Q: What does PET-OMat-S (machine-learned potential) give for Al2Co2CuIrMn2 [P-4m2]?
A: The atomic volume is 13 Å³ per atom.

Task: estimate the DFT (PBEsol) result for Cl4La3NdTe4 [I4mm].
Answer: atomic volume 27 Å³ per atom

Task: estimate the DFT (r2SCAN) result for CaCl3Rb [I4/mcm].
Answer: atomic volume 30 Å³ per atom

Q: What does PET-OMat-S (machine-learned potential) give for AlAs3In3P [Pmm2]?
A: The atomic volume is 27 Å³ per atom.

Q: What does SevenNet-l3i5+D3(BJ) (machine-learned potential) give for SrSnF6 [P312]?
A: The atomic volume is 17 Å³ per atom.

Q: What does r2SCAN+D3(BJ) give for S3Y2 [Pnma]?
A: The atomic volume is 21 Å³ per atom.
Experimentally, S3Y2 (P21/m) has a volume of 23.57 Å³/atom (293 K, diffraction).

Q: What does PET-MAD-S 1.6 (machine-learned potential) give for AsF2PSr2 [Pm]?
A: The atomic volume is 20 Å³ per atom.

Task: estimate the PET-OMat-S (machine-learned potential) result for Al3CoCu2Li2Zr [Amm2].
Answer: atomic volume 15 Å³ per atom

Q: What does rev-vdW-DF2 give for S8Sn3Zr [Cm]?
A: The atomic volume is 23 Å³ per atom.

Q: What does hybrid DFT (HSE06) give for AuCuS4 [P2/c]?
A: The atomic volume is 19 Å³ per atom.

Task: estimate the MACE-MPA-0 (machine-learned potential) result for NbPd14Ti [Cmmm].
Answer: atomic volume 15 Å³ per atom

Q: What does r2SCAN+rVV10 give for BeCN2 [I-4m2]?
A: The atomic volume is 9 Å³ per atom.

Q: What does rigid-ion Morse (force field) give for Ba5SrTi4O14 [Amm2]?
A: The atomic volume is 14 Å³ per atom.

Task: estimate the MACE-MPA-0 (machine-learned potential) result for Cs3O4Re [I-42m].
Answer: atomic volume 25 Å³ per atom

Task: estimate the DFT (PBEsol) result for Bi4CaLi8Sr [P2/m].
Answer: atomic volume 23 Å³ per atom

Q: What does HSEsol give for Ag4Au4GaSn [C2]?
A: The atomic volume is 17 Å³ per atom.